wurtzite BeO (P6_3mc, no. 186) (uniaxial [1-100] strain of -1.2%) was studied in PBEsol, where its calculated smallest direct gap equals 7.510 eV. As measured, unstrained BeO (wurtzite, P63mc) has a band gap of 10.6 eV.